GGA-PBEsol predicts that NiAl2 (P-62m) (on the lattice of IrAl2) has a theoretical energy gap of 0.00 eV.

PBEsol+DMFT predicts that Fe6AlGe (No. 123) has a theoretical energy gap of 0.00 eV.

B1WC gives InGaN2 (No. 156) (1.5 GPa) a theoretical energy gap of 1.50 eV. Experiment gives In0.5Ga0.5N (alloy, wurtzite, P63mc) a band gap of 1.75 eV (film, 295 K, optical absorption).

HSE predicts that Ca2O2Cl3 (No. 12) (-2% uniaxial strain parallel to [100]) has a theoretical energy gap of 0.00 eV.

r²SCAN gives RbZnAs (No. 187) (cell parameters taken from KZnAs) a theoretical energy gap of 0.87 eV.

PBEsol+SOC predicts that Ba2AsP7 (No. 1) has a theoretical energy gap of 0.46 eV.

GGA-PBEsol predicts that SrAgO2 (No. 65) has a theoretical energy gap of 0.00 eV.

rev-vdW-DF2 predicts that InSbGeTe4 (No. 160) ((0001) plane strained biaxially by +2%) has a theoretical energy gap of 0.15 eV.